Q: What does LDA give for NaHClBr in Cm (ε_biax = -0.75% in the (100) plane)?
A: The calculated energy gap is 4.18 eV.

Task: estimate the LDA result for antiperovskite Mg3NAs.
Answer: calculated energy gap 1.59 eV

Experimentally, ScVO4 (I41/amd) has an optical gap of 3.49 eV (77 K, lowest band of the luminescence excitation spectrum).
Task: estimate the HSE06 result for scandium vanadate (ScVO4) in Cmcm.
Answer: calculated energy gap 4.63 eV

Task: estimate the HSE06 result for Ta6MoRh in Cmmm.
Answer: calculated energy gap 0.00 eV

Task: estimate the WC result for LiPbBi in P4/nmm (on the lattice of LiPbSb).
Answer: calculated energy gap 0.00 eV

Q: What does WC give for RaSrMgMoO6 in F-43m?
A: The calculated energy gap is 2.15 eV.

Experimentally, LiGaTe2 (chalcopyrite, I-42d) has a band gap of 2.31 eV.
Task: estimate the HSE06 result for lithium gallium telluride (LiGaTe2) in I4/mcm.
Answer: calculated energy gap 0.63 eV

Task: estimate the BLYP result for YLuV2Se8 in I-4.
Answer: calculated energy gap 0.19 eV

Task: estimate the HSE06 result for Y6Pb3O2 in I4/mmm.
Answer: calculated energy gap 0.00 eV

Task: estimate the HSE06+D3 result for GaBrI2 in C2/m.
Answer: calculated energy gap 3.69 eV

Task: estimate the revPBE0 result for ZrSi2O6 in P-31m (same cell size and shape as ZrGe2O6).
Answer: calculated energy gap 5.69 eV

Q: What does HISS+SOC give for Cu2SiTe3 in Cmc21?
A: The calculated energy gap is 0.78 eV.

Task: estimate the LAK result for Sr4Ir2Pt2C3N in Fmmm.
Answer: calculated energy gap 0.00 eV

Q: What does M05-2X give for SnGeSi4 in Imm2 (at a pressure of 0.5 GPa)?
A: The calculated energy gap is 2.64 eV.

When CdSiP2 (I-42d) is measured, the band gap is 2.2 eV.
Task: estimate the M11-L result for CdSiP2 in I-42d.
Answer: calculated energy gap 1.82 eV

Q: What does HSE06 give for Pt5InAs in P4/mmm?
A: The calculated energy gap is 0.00 eV.